DFT results

| compound | space group | system | measured | functional | volume [Å³ per atom] |
|---|---|---|---|---|---|
| La3RuZn2 | P4/mmm, #123 | -2.4% (001) biaxial strain | - | HISS | 25 |
| KNaMg2Si4O10F2 | C2/m, #12 | - | volume 12.02 Å³/atom (diffraction) | SevenNet-l3i5 (machine-learned potential) | 13 |
| BeCdHgTe3 | Cm, #8 | - | - | TM | 30 |
| Ta2Nb2AsP3 | Cm | - | - | DFT-HSE06 | 16 |
| MgCd2ZnTe4 | Pmm2, #25 | - | - | PET-MAD-S 1.6+D3(BJ) (machine-learned potential) | 32 |
| MgAgZn2 | P4/mmm | - | - | LDA+SOC | 15 |
| Zn2Ge2P2SbAs | P1, #1 | +1.6% (001) biaxial strain | - | DFT-PBEsol | 23 |
| YTi2Mn3 | P4/mmm, #123 | - | - | PET-OMat-S (machine-learned potential) | 16 |
| CsMg4As3 | P4/mmm, #123 | - | - | DFT-r2SCAN | 27 |
| gallium tantalate | I4_1md, #109 | - | - | DFT-PBEsol | 11 |
| HfCl3Br | Pmn2_1, #31 | - | - | MACE-MPA-0+D3(BJ) (machine-learned potential) | 35 |
| ZnNiP | F-43m | - | - | DFT-r2SCAN | 14 |
| lithium peroxide | P4_2/mnm, #136 | -1.6% strain applied along the [100] axis | unstrained LiO (P63/mmc): volume 8.37 Å³/atom (diffraction) | BLYP | 10 |
| ScGa3Se4Te2 | C2, #5 | - | - | DFT-PBEsol | 25 |
| Ca2CdIBr5 | Cm, #8 | +1.2% strain applied along the [010] axis | - | PET-OMAD-S+D3(BJ) (machine-learned potential) | 30 |
| LaY3GePTe2 | Pm, #6 | - | - | PET-OMat-S (machine-learned potential) | 28 |
| BaAg2Sn3 | P6/mmm, #191 | - | - | MS-PBEl | 27 |
| VNi2Al2Ga | I4/mmm, #139 | - | - | DFT-r2SCAN | 12 |
| Ti2MoAl2 | Amm2 | - | - | PET-OMAD-S (machine-learned potential) | 16 |
| IrIn6 | P4/mmm, #123 | - | - | DFT-HSE06 | 24 |
| MgIn2SnAs4 | I-42m | at 1 GPa | - | DFT-r2SCAN | 28 |
| CuZr2As3 | P-4m2, #115 | - | - | N12 | 17 |
| TiPtAu | P4/nmm, #129 | - | - | r²SCAN+SOC | 16 |
| Rb2AuBr | Fm-3m | - | - | DFT-r2SCAN | 35 |
| CaSiN2 | I-42d | at 15 GPa | CaSiN2 (Pbca) at ambient pressure: volume 12.11 Å³/atom (150 K, diffraction) | DFT-r2SCAN | 11 |
| AgSn | P2_1/m, #11 | - | - | DFT-r2SCAN | 22 |
| AgCuAl2Te4 | I-4, #82 | +1% (100) biaxial strain | - | DFT-PBEsol | 29 |
| CdB2GeO6 | R-3 | - | - | AM05 | 10 |
| Sr2WMoO8 | I-4 | - | - | DFT-PBEsol | 14 |
| Ti2MoCu | Fm-3m, #225 | - | - | EAM (force field) | 16 |
| magnesium germanium nitride | R3m, #160 | -0.5% strain applied along the [0001] axis | - | DFT-PBEsol | 12 |
| silicon phosphide | R-3m, #166 | - | SiP (Cmc21): volume 20.64 Å³/atom (293 K, diffraction) | SevenNet-l3i5+D3(BJ) (machine-learned potential) | 20 |